Simulation summary

When Ca2Zn4InGa3 [P-4m2, no. 115] is calculated with HISS, the density of states within about 0.4 eV of the Fermi level is 0.264 states/eV per atom. When TiP4 [C2/c, no. 15] is calculated with MS0, the formation energy is -0.44 eV/atom. We ran HSE06 hybrid DFT on Pb3PdO4 [I4/mmm, no. 139] (remark: doubtful) and found that its calculated band gap is 0.40 eV. When a Ti_{V} center (site 6 of 6) in MgV2O4 [P3m1, no. 156] (1 of 12 replaced) is calculated with DFT-LDA, the density of states within about 0.4 eV of the Fermi level is 0.656 states/eV per atom, the spin polarisation near the Fermi level is 55.86 %, the net spin moment of the cell is 20.23 μB and the largest spin moment on one atom is 1.482 μB. When Co5Te6 [R-3, no. 148] is calculated with PET-OMat-S (machine-learned potential), the formation energy is -0.12 eV/atom. When C54 TiGe2 [Fddd] is calculated with PET-OMat-S (machine-learned potential), the volume is 16.2 Å³/atom. When TiGe2 (Fddd) is measured, the volume is 15.97 Å³/atom (diffraction). When a (100)-oriented surface of Ni6SnTe2 [I4mm, no. 107] (d_slab = 7.5 Å) is calculated with r2SCAN+SOC, the work function is 4.53 eV. When Sr2RuNiSi2 [P-4m2, no. 115] is calculated with r2SCAN meta-GGA, the elastic constant C33 is 33.47 GPa, the elastic constant C44 is 19.99 GPa, the Poisson's ratio (Hill average) is 0.192, the longitudinal speed of sound in a polycrystal is 4.184 km/s, the transverse speed of sound in a polycrystal is 2.583 km/s and the elastic Debye temperature is 293.9 K. When a H_{N} center in Zr3GaN [Cmcm, no. 63] (1 of 6 replaced) is calculated with r2SCAN meta-GGA, the lattice constant a is 3.445 Å, the lattice constant b is 11.33 Å, the lattice constant c is 8.816 Å, the mean distance from the doped site to its 6 nearest neighbours is 2.368 Å and the change in volume per atom is 0.300 %. When Cs6Na3Ir3O2Cl16 [P1, no. 1] (middle dopant–dopant configuration) is calculated with PET-OMat-S (machine-learned potential), the interaction energy of the pair (negative for attraction) is -0.033 eV. When a (001)-oriented surface of alpha-digallium tetrabromide [Pnna, no. 52] (d_slab = 15.0 Å) is calculated with r2SCAN meta-GGA, the mean distance to the nearest neighbour is 2.454 Å, the distance between the film's outermost nuclei is 14.17 Å and the shortest distance between two atoms is 2.335 Å. When Mg8Ta3NbO18 [P3, no. 143] is calculated with r2SCAN meta-GGA (remark: doubtful), the hole mass (harmonic mean over directions) is 1.386 m_e. We ran DFT (PBEsol) on Ru4Pt3 [I4/mmm, no. 139] and found that its density of states within about 0.4 eV of the Fermi level is 0.904 states/eV per atom. We ran r2SCAN+rVV10 on a neutral Rh_{Hf} center in Hf3Rh3Ni2B [P-62m, no. 189] (27-atom host supercell, chemical potentials taken from the elemental phases) and found that its formation energy is 1.68 eV. When Ta3Mo [I4/mmm, no. 139] is calculated with MVS, the density of states within about 0.2 eV of the Fermi level is 0.957 states/eV per atom. We ran r2SCAN meta-GGA on Cs2BaI4 [C2/m, no. 12] and found that its lattice constant a is 15.37 Å, its lattice constant b is 5.151 Å, its lattice constant c is 10.52 Å, its density is 4.047 g/cm³, its mean distance to the nearest neighbour is 3.578 Å and its β of the conventional cell is 116.2 °. In the lab, Cs2BaI4 (phase not stated) shows a density of 4.5 g/cm³ (Eu-doped). When a (001)-oriented surface of Ni3In4 [C2/m, no. 12] (d_slab = 4.9 Å) is calculated with r2SCAN meta-GGA, the work function is 4.24 eV. When ordered ZnAs1.25P0.75 [P1, no. 1] is calculated with mBJ, the median energy of the optical transitions is 4.759 eV. We ran rVV10 on a neutral Te-on-S antisite (site 1 of 7) in Nb2W2S7Te [P3m1] (36-atom cell, from the pure elements) and found that its formation energy is 1.51 eV. We ran HSE06 hybrid DFT on a (100) film of SrPd2InSn (about 9 Å thick (on the ordered crystal's own axes), with Ge for the outermost Sn) and found that its density of states within about 0.2 eV of the Fermi level is 0.486 states/eV per atom. We ran DFT (PBEsol) on D03 Ta3W [Fm-3m, no. 225] and found that its volume is 17.0 Å³/atom. We ran HSE06 hybrid DFT on a (0001)-oriented film of MgGa2 (thickness ≈ 10 Å, Sn substituted for the outermost Ga) and found that its calculated band gap is 0.00 eV. We ran r2SCAN+SOC on a neutral Mg_{Pb} center (site 2 of 2) in MgPb2SnTe4 [P2/m, no. 10] (32-atom host supercell, chemical potentials taken from the elemental phases) (remark: doubtful: it includes the strain energy of another functional's geometry) and found that its formation energy is -0.83 eV. We ran HISS on Na4GaI5 [C2/m, no. 12] and found that its calculated band gap is 4.12 eV. When ZrSe2I2 [C2/m] is calculated with HSE03+SOC, the calculated smallest direct gap is 1.678 eV. When AgGaClBr3 [P1, no. 1] is calculated with PET-OMat-S (machine-learned potential), the volume is 36.0 Å³/atom. We ran DFT (PBEsol) on Au4Ag2Sn3 [C2/m, no. 12] and found that its density of states within about 0.4 eV of the Fermi level is 0.304 states/eV per atom. When a Sn_{In} center in PdCu4In [F-43m, no. 216] (1 of 4 replaced) is calculated with DFT-LDA, the density of states within about 0.4 eV of the Fermi level is 0.360 states/eV per atom. We ran HISS on Mg5LaAg4 [P4/mmm, no. 123] and found that its density of states within about 0.2 eV of the Fermi level is 0.411 states/eV per atom. We ran DFT (PBEsol) on Mn5Co [Cmmm, no. 65] (remark: doubtful) and found that its net magnetic moment is 0.01 μB/atom. When an Y_{W} center in hP12-tungsten diboride (x_Y = 6.25%) is calculated with HISS, the density of states within about 0.4 eV of the Fermi level is 0.204 states/eV per atom. We ran DFT (PBEsol) on a (001)-oriented surface of ZrGa2Al3 [C2/c, no. 15] (d_slab = 15.6 Å) and found that its work function is 4.10 eV.